First-principles data

Ni (space group R-3m) / r2SCAN / Drude plasma energy ħΩ_p 6.77 eV / √⟨v_F²⟩ 4.71 ×10⁵ m/s / electrical resistivity times electron MFP 6.22 ×10⁻¹⁶ Ω m² / ħω_p,min 6.00 eV / highest plasma frequency ωp in any direction 7.13 eV / ρλ product along the best axis 5.37 ×10⁻¹⁶ Ω m² [observed: Ni (Fm-3m): plasma energy = 4.88 eV (Drude fit by eye to infrared optical constants), product of resistivity and mean free path = 18.3 10⁻¹⁶ Ω m² (film, 295 K, by Fuchs' model, Fuchs-Sondheimer fit of resistivity against thickness)]
MnLaSi2 (space group Pnma) / r2SCAN / Drude plasma energy ħΩ_p 1.63 eV / √⟨v_F²⟩ 2.15 ×10⁵ m/s / electrical resistivity times electron MFP 42.6 ×10⁻¹⁶ Ω m² / ħω_p,min 1.43 eV / highest plasma frequency ωp in any direction 1.94 eV / ρλ product along the best axis 32.0 ×10⁻¹⁶ Ω m²
Cr2Mo6V3 (space group C2/m) / r2SCAN / Drude plasma energy ħΩ_p 4.13 eV / √⟨v_F²⟩ 3.86 ×10⁵ m/s / electrical resistivity times electron MFP 13.0 ×10⁻¹⁶ Ω m² / ħω_p,min 3.46 eV / highest plasma frequency ωp in any direction 4.86 eV / ρλ product along the best axis 10.5 ×10⁻¹⁶ Ω m²
Sn2ZnAu2 (space group P2_1/m) / r2SCAN / Drude plasma energy ħΩ_p 6.65 eV / √⟨v_F²⟩ 9.94 ×10⁵ m/s / electrical resistivity times electron MFP 11.7 ×10⁻¹⁶ Ω m² / ħω_p,min 5.91 eV / highest plasma frequency ωp in any direction 7.15 eV / ρλ product along the best axis 10.4 ×10⁻¹⁶ Ω m²
perovskite-type Rh3ErB / r2SCAN / Drude plasma energy ħΩ_p 3.61 eV / √⟨v_F²⟩ 3.36 ×10⁵ m/s / electrical resistivity times electron MFP 14.3 ×10⁻¹⁶ Ω m² / transport spin polarization -27 %
Pd3Au5 (space group Cmmm) / r2SCAN / Drude plasma energy ħΩ_p 6.50 eV / √⟨v_F²⟩ 9.04 ×10⁵ m/s / electrical resistivity times electron MFP 11.0 ×10⁻¹⁶ Ω m² / ħω_p,min 6.37 eV / highest plasma frequency ωp in any direction 6.57 eV / ρλ product along the best axis 10.6 ×10⁻¹⁶ Ω m²
NiSr3As2 (space group Pnma) / r2SCAN+rVV10 / Drude plasma energy ħΩ_p 0.30 eV / √⟨v_F²⟩ 1.35 ×10⁵ m/s / electrical resistivity times electron MFP 814 ×10⁻¹⁶ Ω m² / ħω_p,min 0.14 eV / highest plasma frequency ωp in any direction 0.44 eV / ρλ product along the best axis 395 ×10⁻¹⁶ Ω m²
Al9Mn2Ca (space group P6/mmm) / r2SCAN / Drude plasma energy ħΩ_p 2.89 eV / √⟨v_F²⟩ 5.35 ×10⁵ m/s / electrical resistivity times electron MFP 35.2 ×10⁻¹⁶ Ω m² / ħω_p,min 1.19 eV / highest plasma frequency ωp in any direction 4.72 eV / ρλ product along the best axis 14.2 ×10⁻¹⁶ Ω m²
Fe4Pt5 (space group I4/mmm) / r2SCAN / Drude plasma energy ħΩ_p 5.22 eV / √⟨v_F²⟩ 4.45 ×10⁵ m/s / electrical resistivity times electron MFP 11.8 ×10⁻¹⁶ Ω m² / ħω_p,min 5.10 eV / highest plasma frequency ωp in any direction 5.45 eV / ρλ product along the best axis 9.37 ×10⁻¹⁶ Ω m²
ScRb2Se3 (space group Cmcm) / r2SCAN+rVV10 / Drude plasma energy ħΩ_p 3.01 eV / √⟨v_F²⟩ 11.4 ×10⁵ m/s / electrical resistivity times electron MFP 61.9 ×10⁻¹⁶ Ω m² / ħω_p,min 0.02 eV / highest plasma frequency ωp in any direction 5.21 eV / ρλ product along the best axis 20.6 ×10⁻¹⁶ Ω m²
Cu4PtNi4 (space group I4/mmm) / r2SCAN / Drude plasma energy ħΩ_p 3.34 eV / √⟨v_F²⟩ 2.47 ×10⁵ m/s / electrical resistivity times electron MFP 13.5 ×10⁻¹⁶ Ω m² / ħω_p,min 3.10 eV / highest plasma frequency ωp in any direction 3.46 eV / ρλ product along the best axis 13.2 ×10⁻¹⁶ Ω m²
Pd3Ag2Se6 (space group C2/m) / r2SCAN / Drude plasma energy ħΩ_p 3.25 eV / √⟨v_F²⟩ 4.23 ×10⁵ m/s / electrical resistivity times electron MFP 21.8 ×10⁻¹⁶ Ω m² / ħω_p,min 2.91 eV / highest plasma frequency ωp in any direction 3.80 eV / ρλ product along the best axis 16.8 ×10⁻¹⁶ Ω m²
LaRh6Si3Sb (space group P-6m2) / r2SCAN / Drude plasma energy ħΩ_p 3.34 eV / √⟨v_F²⟩ 3.95 ×10⁵ m/s / electrical resistivity times electron MFP 19.3 ×10⁻¹⁶ Ω m² / ħω_p,min 3.04 eV / highest plasma frequency ωp in any direction 3.87 eV / ρλ product along the best axis 14.1 ×10⁻¹⁶ Ω m²
PtSe (space group R-3m) / r2SCAN+rVV10 / Drude plasma energy ħΩ_p 5.81 eV / √⟨v_F²⟩ 7.06 ×10⁵ m/s / electrical resistivity times electron MFP 10.7 ×10⁻¹⁶ Ω m² / ħω_p,min 4.61 eV / highest plasma frequency ωp in any direction 6.32 eV / ρλ product along the best axis 9.16 ×10⁻¹⁶ Ω m²
Hf6Co5 (space group Immm) / r2SCAN / Drude plasma energy ħΩ_p 3.34 eV / √⟨v_F²⟩ 3.82 ×10⁵ m/s / electrical resistivity times electron MFP 18.4 ×10⁻¹⁶ Ω m² / ħω_p,min 2.74 eV / highest plasma frequency ωp in any direction 3.78 eV / ρλ product along the best axis 14.6 ×10⁻¹⁶ Ω m²
V6Ge2P (space group P-62m) / r2SCAN / Drude plasma energy ħΩ_p 1.76 eV / √⟨v_F²⟩ 1.57 ×10⁵ m/s / electrical resistivity times electron MFP 29.1 ×10⁻¹⁶ Ω m² / ħω_p,min 1.47 eV / highest plasma frequency ωp in any direction 2.22 eV / ρλ product along the best axis 19.6 ×10⁻¹⁶ Ω m²
InRhBaGe (space group P4/nmm) / r2SCAN / Drude plasma energy ħΩ_p 4.58 eV / √⟨v_F²⟩ 9.25 ×10⁵ m/s / electrical resistivity times electron MFP 23.9 ×10⁻¹⁶ Ω m² / ħω_p,min 0.99 eV / highest plasma frequency ωp in any direction 5.57 eV / ρλ product along the best axis 16.4 ×10⁻¹⁶ Ω m²
Ti2ScSr3O9 (space group P-3m1) / r2SCAN / Drude plasma energy ħΩ_p 1.69 eV / √⟨v_F²⟩ 2.26 ×10⁵ m/s / electrical resistivity times electron MFP 41.7 ×10⁻¹⁶ Ω m² / ħω_p,min 1.58 eV / highest plasma frequency ωp in any direction 1.73 eV / ρλ product along the best axis 39.8 ×10⁻¹⁶ Ω m²
AlCuPd2 (space group I4/mmm) / r2SCAN / Drude plasma energy ħΩ_p 7.12 eV / √⟨v_F²⟩ 10.8 ×10⁵ m/s / electrical resistivity times electron MFP 10.6 ×10⁻¹⁶ Ω m² / ħω_p,min 6.08 eV / highest plasma frequency ωp in any direction 8.84 eV / ρλ product along the best axis 7.03 ×10⁻¹⁶ Ω m²
Sn2Sc3 (space group P4/mbm) / r2SCAN / Drude plasma energy ħΩ_p 2.81 eV / √⟨v_F²⟩ 2.74 ×10⁵ m/s / electrical resistivity times electron MFP 18.2 ×10⁻¹⁶ Ω m² / ħω_p,min 1.87 eV / highest plasma frequency ωp in any direction 3.18 eV / ρλ product along the best axis 14.6 ×10⁻¹⁶ Ω m²
In3NiY3Si2 (space group P-62m) / r2SCAN / Drude plasma energy ħΩ_p 3.19 eV / √⟨v_F²⟩ 4.15 ×10⁵ m/s / electrical resistivity times electron MFP 22.0 ×10⁻¹⁶ Ω m² / ħω_p,min 2.78 eV / highest plasma frequency ωp in any direction 3.37 eV / ρλ product along the best axis 19.7 ×10⁻¹⁶ Ω m²
CoLa3 (space group Cmcm) / r2SCAN / Drude plasma energy ħΩ_p 2.73 eV / √⟨v_F²⟩ 2.70 ×10⁵ m/s / electrical resistivity times electron MFP 19.0 ×10⁻¹⁶ Ω m² / ħω_p,min 2.39 eV / highest plasma frequency ωp in any direction 3.14 eV / ρλ product along the best axis 15.1 ×10⁻¹⁶ Ω m²
CuNiBaSi (space group P-3m1) / r2SCAN / Drude plasma energy ħΩ_p 4.39 eV / √⟨v_F²⟩ 6.21 ×10⁵ m/s / electrical resistivity times electron MFP 17.3 ×10⁻¹⁶ Ω m² / ħω_p,min 1.50 eV / highest plasma frequency ωp in any direction 5.27 eV / ρλ product along the best axis 12.3 ×10⁻¹⁶ Ω m²
Ga2Ir2Ca3 (space group Pbcm) / r2SCAN / Drude plasma energy ħΩ_p 1.94 eV / √⟨v_F²⟩ 2.88 ×10⁵ m/s / electrical resistivity times electron MFP 40.9 ×10⁻¹⁶ Ω m² / ħω_p,min 1.57 eV / highest plasma frequency ωp in any direction 2.34 eV / ρλ product along the best axis 29.3 ×10⁻¹⁶ Ω m²